HSE06+D3(BJ) gives 1T-tantalum(IV) sulfide (remark: without LO-TO splitting) a maximum zone-center phonon frequency (no LO-TO splitting) of 400 cm⁻¹. In the lab, TaS2 (2H, P63/mmc) shows a highest zone-centre phonon of 404 cm⁻¹ (single crystal, 300 K, Raman spectroscopy).